Simulation summary

DFT (LDA) gives Cs2SnBr4Cl2 (I4/mmm) a volume per atom of 30.7 Å3/atom. DFT (PBEsol) gives Mn3Ge (Pm-3n) (-2% uniaxial deformation along [001]) a mean density of states in a window of roughly ±0.2 eV centred on E_F of 1.397 states/eV per atom, a spin polarisation in the vicinity of the Fermi level of 39.39 %, a highest spin moment of any atom of 0.770 Bohr magnetons, a strain energy E_s of 4.101 meV atom⁻¹ and a uniaxial stress (+ tensile, − compressive) of -6.003 GPa. When unstrained Mn3Ge (hexagonal, breathing kagome, P63/mmc) is measured, the ordered moment is 2.2 μB (for Mn, 10 K, polarized neutron diffraction). MACE-MPA-0 (machine-learned potential) gives ScBa2Cu3O7 (Pmmm) a formation enthalpy of -1.89 eV atom⁻¹. DFT (r2SCAN) gives Mn6RuPtN2 (P4/mmm) a mean density of states in a window of roughly ±0.2 eV centred on E_F of 0.681 states/eV per atom, a spin polarisation in the vicinity of the Fermi level of 28.24 % and a highest spin moment of any atom of 3.404 Bohr magnetons.